Simulation summary

(0001) hcp Ag surface (space group P6_3/mmc), slab thickness = 9.5 Å
functional: r²SCAN
average nearest-neighbour interatomic distance: 2.888 Å
film thickness measured between the outermost atomic centers: 7.119 Å
min. internuclear distance: 2.888 Å

hexagonal lithium gallium germanide (LiGaGe) (space group P6_3mc), (11-20) facet, slab thickness = 8.4 Å
functional: PBEsol
surface formation energy: 0.77 J m⁻²

fcc Y (space group Fm-3m)
functional: r²SCAN
theoretical Eg: 0.00 eV
expt.: Y (α, P63/mmc): band gap 0 eV (a metal, no gap)

rhombohedral ruthenium iron chloride (RuFeCl6) (space group R3)
functional: rev-vdW-DF2
formation energy: -0.77 eV/atom

(11-20) 2H-GaP surface, slab thickness = 3.8 Å
functional: HSE06@PBE
theoretical minimum direct band gap: 2.756 eV
expt.: GaP (wurtzite, P63mc): band gap 2.13 eV (nanostructure, 4 K)

SrLaPd4As4 (space group C2/m), (010) surface, 6.5 Å film
functional: PBEsol
electronic density of states near the Fermi level (within about 0.2 eV): 0.513 states/eV per atom

trigonal GeSiSn (space group P3m1), Ga substituting for Ge (GaGe) (next to 3 Ge and 1 Sn), on 1 of 8 sublattice sites
functional: PET-OMat-S (machine-learned potential)
substitutional energy: -0.03 eV

orthorhombic AsGaInP (space group I2_12_12_1)
functional: PBEsol
V/N: 24.1 Å³ per atom

monoclinic palladium titanium molybdenum sulfide (PdTiMoS6) (space group Cm), free-standing 2D crystal, 1-layer
functional: PBE+D3(BJ)
cleavage energy Ecl: 0.58 J m⁻²

monoclinic scandium aluminum nitride (ScAlN2) (space group C2/m), neutral vacancy on the Sc sublattice (VSc), supercell size: 32 atoms
functional: PBEsol
remark: doubtful
total spin moment ms of the cell: 0.148 Bohr magnetons
highest spin moment of any atom: 0.047 Bohr magnetons

tetragonal cesium mercury oxide (Cs2HgO2) (space group I4/mmm), (110) facet, slab thickness = 9.6 Å
functional: CHGNet 0.3.0+D3(BJ) (machine-learned potential)
surface formation energy: 0.24 J m⁻²

PbSiGe2 (space group R3m), (11-20) surface, 8.3 Å film
functional: PBE
work function Φ: 4.53 eV

trigonal Ge3SSeTe (space group P3m1)
functional: PBE
theoretical largest eigenvalue gap in the neighborhood of the Fermi level: 0.448 eV
theoretical E_gap (HOMO-LUMO): 0.448 eV

trigonal barium magnesium phosphide (BaMg2P2) (space group P-3m1), (11-20) facet, slab thickness = 6.6 Å
functional: PBE0@PBE
VBM depth below vacuum: 4.61 eV

rhombohedral LiNaO6TaV (space group R3)
functional: GW (G0W0@PBE)
theoretical Eg: 3.78 eV

vacancy-ordered double perovskite I6PtRb2, neutral O at an interstitial site (O_i), relative to the pure elements, supercell of 36 atoms
functional: LDA
remark: doubtful: it includes the strain energy of another functional's geometry
ΔEf: 1.50 eV

trigonal scandium gallium aluminum nitride (Sc2GaAlN4) (space group P3m1), (11-20) facet, slab thickness = 6.6 Å
functional: PBEsol
E_vac − E_CBM: 2.33 eV

orthorhombic tantalum tungsten molybdenum phosphide (TaWMo2P4) (space group Amm2)
functional: MACE-MPA-0 (machine-learned potential)
Hill shear modulus: 140.3 GPa
Young's modulus (Voigt–Reuss–Hill average): 352.2 GPa
νH: 0.256

orthorhombic AsIn3PSb (space group Imm2)
functional: PBEsol
lattice parameter along the a axis: 4.350 Å
length of lattice vector b: 4.350 Å
c-axis length: 18.59 Å

(100) tetragonal HfO8Si2Th surface (space group I-4m2), slab thickness = 6.9 Å
functional: PBEsol
VBM depth below vacuum: 7.10 eV

NaLiHg (space group P-6m2), In substituting for Li, 1 in 12
functional: PBE
lattice parameter along the a axis: 5.004 Å
c-axis length: 3.340 Å
mean dopant–neighbour distance over the 3 closest atoms: 2.996 Å
relative change in volume per atom: 0.832 %

(100) tetragonal O2Zr surface, slab thickness = 10.8 Å
functional: HSE06@PBE
VBM depth below vacuum: 6.99 eV

tetragonal tin germanide (Sn3Ge2) (space group P4/mbm)
functional: PBE
lattice parameter along the a axis: 8.078 Å
c-axis length: 3.751 Å
calculated density: 6.802 g/cm³
average nearest-neighbour interatomic distance: 3.037 Å
min. internuclear distance: 3.017 Å

trigonal Bi4GeTe7 (space group P-3m1), neutral native Te interstitial (Te_i), relative to the pure elements, supercell of 36 atoms
functional: r2SCAN+rVV10
remark: doubtful
ΔEf: 1.75 eV

MoO3-II (space group P21/m), sheet, 2 layers
functional: HSEsol
theoretical Eg: 3.18 eV
expt.: bulk MoO3 (Pnma): band gap 2.8 eV (powder, diffuse reflectance)

(11-20) trigonal AsIn2P surface (space group P3m1), slab thickness = 6.4 Å
functional: MACE-MPA-0+D3(BJ) (machine-learned potential)
surface formation energy: 0.67 J m⁻²

rhombohedral tantalum vanadium boride (Ta2VB6) (space group R-3m), neutral antisite Ta on the vanadium sublattice (Ta_V), supercell size: 36 atoms
functional: r²SCAN
electronic density of states near the Fermi level (within about 0.4 eV): 0.356 states/eV per atom

trigonal CN2Zr3 (space group P-3m1), Sc substituting for Zr (ScZr) (next to 6 N), on 1 of 12 sublattice sites
functional: optB88-vdW
remark: doubtful: it includes the strain energy of another functional's geometry
substitutional energy: -0.65 eV

(11-20) rhombohedral CGeSiSn surface (space group R3m), slab thickness = 7.5 Å
functional: PBEsol
average nearest-neighbour interatomic distance: 2.052 Å
film thickness measured between the outermost atomic centers: 6.771 Å
min. internuclear distance: 1.792 Å

tetragonal zirconium nitride (Zr2N) (space group P4_2/mnm), (100) facet, slab thickness = 5.4 Å
functional: PBEsol
average nearest-neighbour interatomic distance: 2.185 Å
film thickness measured between the outermost atomic centers: 4.108 Å
min. internuclear distance: 2.124 Å

L12 FeNi3, neutral vacancy on the Ni sublattice (VNi), supercell size: 32 atoms
functional: PBEsol
mean outward displacement of first-shell atoms from the defect site: -0.029 Å
largest atomic shift in the host crystal: 0.064 Å

GaAlN2 (space group P3m1), (11-20) surface, 4.7 Å film
functional: HSE06@PBE
E_vac − E_CBM: 3.48 eV